Task: estimate the r2SCAN+rVV10 result for Mo₅P₃ (molybdenum phosphide) (Pnma, No. 62).
Answer: volume 14.2 Å³ per atom

Q: What does r2SCAN+rVV10 give for Sc₂Te₃ (scandium telluride) (R3̄m, No. 166)?
A: The volume is 30.0 Å³ per atom.
Experiment gives Sc2Te3 (Fddd) a volume of 29.41 Å³/atom (298 K, diffraction).

Task: estimate the r2SCAN+rVV10 result for GeSi₂P₄ (P1̄, No. 2).
Answer: volume 16.8 Å³ per atom

Q: What does DFT (r2SCAN) give for intermetallic Mn₃InAl₅ (P4/nmm, No. 129)?
A: The volume is 15.5 Å³ per atom.

Q: What does r2SCAN+rVV10 give for AlC (aluminum carbide) (P3̄, No. 147)?
A: The volume is 12.5 Å³ per atom.

Task: estimate the DFT (r2SCAN) result for VMnC (vanadium manganese carbide) (Pna2₁, No. 33).
Answer: volume 10.5 Å³ per atom

Task: estimate the DFT (r2SCAN) result for Cu2IrO4 (Imma).
Answer: volume 11.0 Å³ per atom

Q: What does r2SCAN+rVV10 give for Au₅BO₄ (P2/c, No. 13)?
A: The volume is 14.0 Å³ per atom.

Task: estimate the DFT (r2SCAN) result for Nb₃N₄ (niobium nitride) (Pbcn, No. 60).
Answer: volume 11.5 Å³ per atom

Q: What does optB86b-vdW give for intermetallic Ba₂Ru (P3̄m1, No. 164)?
A: The volume is 37.3 Å³ per atom.

Task: estimate the DFT (r2SCAN) result for Hf₃O₅ (hafnium oxide) (P1̄, No. 2).
Answer: volume 12.2 Å³ per atom

Task: estimate the DFT (r2SCAN) result for MgPdTe (magnesium palladium telluride) (F4̄3m, No. 216).
Answer: volume 21.4 Å³ per atom

Task: estimate the DFT (r2SCAN) result for intermetallic Co₃NiSn₂ (P2₁/m, No. 11).
Answer: volume 14.4 Å³ per atom

Q: What does r2SCAN+rVV10 give for W₂As₂O₉ (Pmn2₁, No. 31)?
A: The volume is 15.2 Å³ per atom.

Q: What does DFT (r2SCAN) give for intermetallic CaMn₂Co₅ (R3̄m, No. 166)?
A: The volume is 15.1 Å³ per atom.

Q: What does r2SCAN+rVV10 give for CuCoSe₂ (copper cobalt selenide) (P6₃mc, No. 186)?
A: The volume is 17.0 Å³ per atom.